Within DFT-r2SCAN, CsCuCl2 [Immm] (no spin) is found to have a volume of 29.4 Å^3/atom.
AlI4RuZr4 [P-3m1, no. 164] was studied in rev-vdW-DF2, where its volume equals 27.3 Å^3/atom.
Within DFT-PBE, AsCoO6V [P42nm, no. 102] is found to have a volume of 9.5 Å^3/atom.
Within DFT-r2SCAN, F13K3Pd4 [I4/mmm, no. 139] is found to have a volume of 14.3 Å^3/atom.
Within r²SCAN+U, Ba3CrO5 [I4/mcm, no. 140] is found to have a volume of 17.3 Å^3/atom.
Within DFT-PBE, Mg4PdPt [I4/mcm, no. 140] is found to have a volume of 19.7 Å^3/atom.
Ba2La6O11 [P-3m1, no. 164] was studied in r²SCAN+rVV10, where its volume equals 17.3 Å^3/atom.
Within DFT-r2SCAN, GePt6Tl [I-42m, no. 121] is found to have a volume of 16.1 Å^3/atom.
As measured, AlLi5O4 (Pmmn) has a volume of 9.35 Å³/atom (diffraction). Within DFT-r2SCAN, AlLi5O4 [I-42m, no. 121] is found to have a volume of 8.7 Å^3/atom.
Within r²SCAN+rVV10, AgAsTe2Tl [P21/c, no. 14] is found to have a volume of 29.6 Å^3/atom.
Within DFT-r2SCAN, As2FeNi [Pmma, no. 51] is found to have a volume of 14.4 Å^3/atom.
Within DFT-r2SCAN, I2Mg3Se4Si [Pnma, no. 62] is found to have a volume of 26.4 Å^3/atom.
Within r²SCAN+D4, GeAs [C2/m] is found to have a volume of 24.8 Å^3/atom.
Within DFT-r2SCAN, CoF2Li2O4S [P-1, no. 2] is found to have a volume of 10.1 Å^3/atom.
Eu2InAlS5 [Cm] was studied in r²SCAN+rVV10, where its volume equals 24.3 Å^3/atom.
In the lab, Ir3Sn7 (Im-3m) shows a volume of 20.45 Å³/atom (diffraction). Ir3Sn7 [Im-3m, no. 229] was studied in DFT-PBE, where its volume equals 21.5 Å^3/atom.
Within DFT-r2SCAN, U2OsSi [I4/mmm] is found to have a volume of 17.5 Å^3/atom.
PHSF2 [P21/c] was studied in r²SCAN+D4, where its volume equals 16.3 Å^3/atom.
Gd2HN2 [Cm, no. 8] was studied in DFT-r2SCAN, where its volume equals 13.5 Å^3/atom.
Within DFT-r2SCAN, ScAu2GaSi [I4mm] is found to have a volume of 18.1 Å^3/atom.
Within DFT-PBE, CrMoF6 [R-3] is found to have a volume of 14.0 Å^3/atom.
F10Mg2MnNi2 [P42/mnm, no. 136] was studied in r²SCAN+U, where its volume equals 11.4 Å^3/atom.
PrMg4Pd2Pb [I4/mmm] was studied in DFT-r2SCAN, where its volume equals 22.4 Å^3/atom.
TlP4F [P21/m] was studied in r²SCAN+rVV10, where its volume equals 19.8 Å^3/atom.